Computed values

crystal, space group, case, method, remark, result, measured
Cu2Au3Pd2Si3, No. 10, -, DFT (PBEsol), -, V/N 15.2 Å³/atom, -
HfZrSi2O8, I-4m2, "Al substituting for Si (site 1 of 2), 1 in 6", DFT (PBE), "doubtful: the moment doesn't fit the electron count, so bands are partly filled on this k-mesh", net μ_spin per cell 0.559 Bohr magnetons; largest atomic spin magnetic moment 0.054 Bohr magnetons, -
quartz (silica), No. 154, "(0001) face, 9.1 Å thick", r2SCAN meta-GGA, -, valence band maximum below the vacuum level 8.71 eV, SiO2 (amorphous): ionisation energy 9.4 eV
SnPbSeTe, No. 160, "(11-20) face, 6.6 Å thick", HSE06@PBE, -, calculated bandgap 0.69 eV, -
zinc-blende InSb, F-43m, -, DFT-LDA, -, V/N 33.7 Å³/atom, volume 34.12 Å³/atom (diffraction)
Al7GaN8, No. 65, "substitutional cadmium on the aluminum site (site 1 of 4), 1 of 14 replaced", PW91, -, calculated width of the largest electronic gap close to EF 2.571 eV; calculated energy of the lowest unoccupied state relative to the highest occupied state 0.000 eV, -
Nb5TaAsP5, No. 8, "neutral arsenic-on-niobium antisite defect (site 5 of 5), 36-atom simulation cell, with respect to the elemental phases", SevenNet-l3i5 (machine-learned potential), -, defect formation enthalpy ΔHf 3.73 eV, -
AgNO2 (silver nitrite), No. 44, -, DFT-LDA, -, V/N 11.9 Å³/atom, volume 14.10 Å³/atom (diffraction)
bcc iron, No. 229, "(0 0 1) face, 12.7 Å thick", PET-OMat-S (machine-learned potential), -, surface energy 2.67 J m⁻², Fe (Im-3m): mean surface energy 2.1 J/m² (generally measured just below the melting point)
ilmenite-type magnesium metastannate, No. 148, "neutral magnesium monovacancy, calculated in a cell of 40 atoms", DFT (PBEsol), -, average outward displacement of the defect's nearest neighbors 0.134 Å; maximum host-atom displacement Δr_max 0.200 Å, -
B1 lithium chloride, -, -, r2SCAN meta-GGA, -, a 5.113 Å, a = 5.144 Å (NaCl structure)
VCoSi, F-43m, -, SevenNet-l3i5 (machine-learned potential), -, incompressibility 222 GPa, -
PtRuMn2P2, No. 31, -, DFT (PBEsol), -, incompressibility 204 GPa, -
Ga8Se7S, No. 1, -, MS2, -, calculated width of the largest electronic gap close to EF 1.275 eV; calculated energy of the lowest unoccupied state relative to the highest occupied state 1.275 eV, -
ZnMgO2, No. 59, "(0 1 0) face, 6.4 Å thick", revPBE+D3(BJ), -, valence band maximum below the vacuum level 5.02 eV, -
body-centered cubic vanadium, -, "(3 1 1) face, 6.8 Å thick", DFT (PBE), -, average distance from each atom to its closest neighbor 2.367 Å; z_max − z_min of the slab's atomic positions 5.657 Å; minimum atomic pair distance r_min 2.224 Å, -